Relaxed structures from a DFT study of Ru on Y's site in YOF (R-3m)

They can include metastable forms and reference structures, such as a clean host or a free molecule. Learned potentials proposed many of the starting structures, and made any amorphous part.

A periodic cell (F22O22RuY21, charge -3), relaxed in DD-RSH-CAM with forces of up to 0.10 eV/Å left:
66
Lattice="7.5924 -6.5752 0 -7.5924 -2.1917 6.2998 -1.8981 -7.6711 -6.2998" pbc="T T T"
F 0.052 -8.776 -5.637
Y 1.949 -9.876 -4.565
Y 3.818 -13.218 -4.49
Y -1.941 -9.831 -4.5
O -1.836 -7.656 -4.124
O 0.073 -10.937 -4.007
O 3.847 -10.939 -4.009
O 1.957 -7.711 -4.024
Ru -2.815 -8.213 -2.35
O 0.298 -6.411 -2.357
O 0.008 -13.134 -2.286
O -1.838 -10.079 -2.323
O 1.953 -9.868 -2.316
O 5.709 -9.825 -2.309
O -3.938 -6.431 -2.301
Y -3.794 -10.896 -1.802
Y -5.636 -7.707 -1.782
Y 0.05 -10.935 -1.735
Y 3.841 -10.947 -1.726
Y 1.892 -7.672 -1.728
Y 5.7 -7.661 -1.747
Y -0.005 -4.401 -1.721
F -5.674 -12.071 -0.697
F -1.901 -12.101 -0.659
F -7.597 -8.767 -0.701
F 3.811 -8.761 -0.679
F -0.014 -2.151 -0.68
F 1.855 -12.033 -0.624
F 0.208 -8.865 -0.608
F -3.88 -8.805 -0.582
F 1.987 -5.426 -0.61
F -1.876 -5.243 -0.585
F 5.656 -7.68 0.635
F -1.872 -14.239 0.685
F -3.766 -10.969 0.673
F -0.039 -10.968 0.718
F -5.708 -7.656 0.723
F 1.919 -7.64 0.704
F -3.875 -4.377 0.708
F 0.069 -4.351 0.717
F 3.864 -4.364 0.699
F -1.901 -7.668 0.92
Y -1.898 -12.054 1.73
Y -0.013 -8.737 1.701
Y -1.901 -5.511 1.713
Y -7.558 -8.757 1.807
Y -3.775 -8.752 1.754
Y 3.827 -8.74 1.777
Y -5.719 -5.457 1.753
Y 1.907 -5.435 1.758
O -1.946 -3.371 2.236
O -1.902 -9.871 2.308
O 1.861 -9.854 2.297
O -3.836 -6.553 2.322
O 0.036 -6.551 2.305
O 3.72 -6.563 2.264
O -7.611 -6.527 2.292
O -3.773 -8.746 4.016
O -0.014 -8.745 3.997
O -5.699 -5.461 4.025
O -1.889 -5.502 3.993
O -3.885 -2.246 4.002
Y -3.785 -6.554 4.572
Y 0.017 -6.544 4.568
Y -5.73 -3.282 4.569
F -1.88 -7.67 5.608
